| Crystal | Symmetry | Method | Result | measured |
|---|---|---|---|---|
| MnTh4O4Se5 | I4/mmm | r2SCAN | atomic volume 19.9 Å³ per atom | - |
| Al4SnO7 | Pmn21 | HSE06 | atomic volume 13.7 Å³ per atom | - |
| Ta5VC6 | C2/m | r2SCAN | enthalpy of formation -0.66 eV atom⁻¹ | - |
| CoRh2O4 | Fd-3m | HSE06 | largest atom-resolved magnetic moment 2.52 Bohr magnetons; magnetisation μ0M 0.00 T; energy of the lowest non-ferromagnetic order relative to the ferromagnetic state -4 meV per magnetic atom | ordered moment 3.11 μB (for Co, at 4 K, by neutron diffraction, on a powder) |
| Nb2Te | P4/nmm | vdW-DF3-opt2 | atomic volume 21.4 Å³ per atom | - |
| In16Nb15MoO48 | P1 | r²SCAN+rVV10 | calculated density 5.08 g/cm3; energy above the convex hull of competing phases 108 meV/atom; cohesive energy 5.85 eV atom⁻¹ | - |
| NaAuTe | P6_3/mmc | r2SCAN | magnetic moment per atom 0.00 μ_B/atom | - |
| TiCo2Al5 | I4/mmm | r2SCAN | calculated density 4.62 g/cm3; energy above the convex hull of competing phases 19 meV/atom; cohesive energy 4.48 eV atom⁻¹; N(EF) 0.47 per eV per atom | - |